Calculated properties

Compound & Symmetry & System & Functional & Remark & Cell volume per atom [Å3/atom] & expt. \\
\hline
Sr$_{2}$AuSb & Amm2 & - & DFT (r2SCAN) & - & 32.2 & - \\
Zn4SnGeO8 & F-43m & - & DFT (PBEsol) & - & 11.0 & - \\
BaCaMg & I4mm & - & DFT (r2SCAN) & - & 42.3 & - \\
TaW$_{3}$Nb$_{2}$ & Cmm2 & - & HISS & - & 16.7 & - \\
La$_{2}$NiGa & R3m & - & r2SCAN+SOC & - & 24.8 & - \\
InVO$_{4}$-I & - & - & SOGGA11 & - & 14.9 & InVO4 (Cmcm): volume 13.53 Å³/atom (diffraction) \\
ordered MgS$_{0.25}$Te$_{0.75}$ & Amm2 & - & PET-OMat-S (machine-learned potential) & - & 31.3 & - \\
ordered Al$_{2}$Se$_{2.5}$S$_{0.5}$ & P1 & - & DFT (r2SCAN) & - & 24.7 & - \\
TbY$_{2}$AuZn$_{2}$ & P$\bar{3}$m1 & - & PET-OMat-S (machine-learned potential) & - & 23.1 & - \\
ordered Hf$_{0.25}$Zr$_{0.75}$Zn & Im$\bar{3}$m & - & DFT (PBEsol) & - & 17.7 & - \\
CaPd$_{2}$Sn & R$\bar{3}$m & - & PET-OMat-S (machine-learned potential) & - & 21.5 & - \\
MoTiSiGe$_{3}$ & C2 & (010) biaxial strain, ε = -1.5% & r2SCAN+SOC & - & 14.8 & - \\
Y$_{3}$CuAl$_{3}$Sn$_{2}$ & P$\bar{6}$2m & - & DFT (r2SCAN) & - & 21.8 & - \\
AgAuZnGeSe$_{4}$ & I$\bar{4}$ & - & MS2 & - & 24.4 & - \\
chalcopyrite ZnGeAs2 & I-42d & - & LAK & - & 23.8 & volume 22.40 Å³/atom (diffraction) \\
W$_{2}$NbMo$_{5}$ & C2/m & - & DFT (PBEsol) & - & 15.6 & - \\
Ta2TiSi2C5 & P3m1 & -3% biaxial strain in the (11-20) plane & DFT (r2SCAN) & - & 12.0 & - \\
Pd$_{2}$Fe$_{7}$ & P$\bar{3}$1m & - & DFT (r2SCAN) & doubtful: the cells may be in different spin or electronic states, so their differences needn't come from the stated change & 13.0 & - \\
MgYAlPb2 & P3m1 & - & PET-OMat-S (machine-learned potential) & - & 27.8 & - \\
L-SbOF & Pnma & - & DFT (LDA) & - & 15.3 & volume 16.62 Å³/atom (diffraction) \\
RbSnSe2F & P21/m & - & DFT (r2SCAN) & - & 26.7 & - \\
AgCuAsO$_{4}$ & I$\bar{4}$ & - & DFT (r2SCAN) & - & 13.5 & - \\
wurtzite-derived Mg$_{2}$PN$_{3}$ & - & -0.5% [001] uniaxial strain & SCAN+rVV10 & - & 10.6 & unstrained Mg2PN3 (Cmc21): volume 10.87 Å³/atom (diffraction) \\
Hf$_{3}$SSe$_{5}$ & R3 & - & rVV10 & - & 25.3 & - \\
CdO & I4/m & - & DFT (PBEsol) & - & 19.1 & CdO (Fm-3m): volume 12.94 Å³/atom (diffraction) \\
BeO & P63/m & at 3 GPa & SG4 & - & 8.0 & BeO (P63mc) at ambient pressure: volume 6.90 Å³/atom (diffraction) \\
Ti$_{2}$CoAl$_{2}$ & I4mm & - & SevenNet-l3i5 (machine-learned potential) & doubtful: it relaxed to a cell whose proportions differ from the given one's by over 8% & 14.6 & - \\
ordered Cs$_{0.5}$Na$_{0.5}$InO & Cm & - & MACE-MPA-0 (machine-learned potential) & - & 26.7 & - \\
V$_{2}$Ni$_{2}$PtPd & Pmm2 & (100) biaxial strain, ε = -1% & OFR2 & - & 12.5 & - \\
L21 MnCo$_{2}$Al & - & - & DFT (r2SCAN) & - & 11.3 & - \\
InGa$_{2}$BAs$_{4}$ & R3m & (0001) biaxial strain, ε = -2.4% & PET-MAD-S 1.6 (machine-learned potential) & - & 21.0 & - \\
BaSr$_{2}$La$_{3}$N$_{3}$O$_{3}$ & Cm & - & DFT (PBEsol) & doubtful: it relaxed to a cell whose proportions differ from the given one's by over 8% & 18.3 & - \\